Computed values

compound & space group & measured & method & remark & mean atomic volume [A^3/atom] \\
\hline
Ru3Al2B2 & Cmmm & - & DFT (PBEsol) & - & 11.0 \\
InAl3SbAs3 & P1 & - & PET-OMat-S (machine-learned potential) & - & 26.5 \\
K2LaO6At & Fm-3m & - & hybrid DFT (HSE06) & - & 16.2 \\
LaIr2Al3 & Cmcm & - & r2SCAN+D3(BJ)-ATM & - & 18.3 \\
zinc-blende ZnPo & - & volume = 31.39 Å³/atom (diffraction) & DFT (r2SCAN) & - & 31.6 \\
FeMnCo2Ni8 & P-31m & - & DFT (r2SCAN) & - & 10.9 \\
CaScSb & I4/mmm & - & MACE-MPA-0 (machine-learned potential) & - & 27.5 \\
Sr4Pd4Au4As4Bi3Sb & I4mm & - & hybrid DFT (HSE06) & - & 23.7 \\
Pb2Sn2S3Te & Pmm2 & - & BEEF-vdW & - & 29.5 \\
Ba4GeTeI2 & P2/m & - & DFT (PBEsol) & - & 42.2 \\
Fr4Zn2Cd2SbAs3 & Imm2 & - & hybrid DFT (HSE06) & - & 36.2 \\
AuAgIn & I4mm & - & DFT (r2SCAN) & - & 19.2 \\
SrAgZn2In & Imm2 & - & DFT (PBEsol) & - & 22.0 \\
ilmenite NiTiO3 & R-3 & volume = 10.11 Å³/atom (diffraction) & hybrid DFT (HSE06) & not the ground state & 10.0 \\
MoPt2Ag & P4/mmm & - & DFT (PBEsol) & - & 15.3 \\
Ti4Zr2Co5Rh & I4/mmm & - & DFT (PBEsol) & - & 13.8 \\
Li4Rh2AlGa & P-4m2 & - & SCAN+rVV10 & - & 12.9 \\
MgY2HfO6 & P2_1/c & - & hybrid DFT (HSE06) & - & 12.1 \\
Zr2N2O & I4/mmm & - & SevenNet-l3i5 (machine-learned potential) & - & 18.3 \\
Ba2MgO3 & C2/c & - & DFT (PBEsol) & - & 17.3 \\
Sc2Se & Pnma & - & r2SCAN+D3(BJ)-ATM & - & 20.1 \\
Ga2Al2PSbAs2 & Pm & - & DFT (PBEsol) & - & 23.5 \\
CsRbHgTe & P4_222 & - & DFT (PBEsol) & - & 40.4 \\
CaH2PbO2Br2 & Cm & - & hybrid DFT (HSE06) & - & 18.7 \\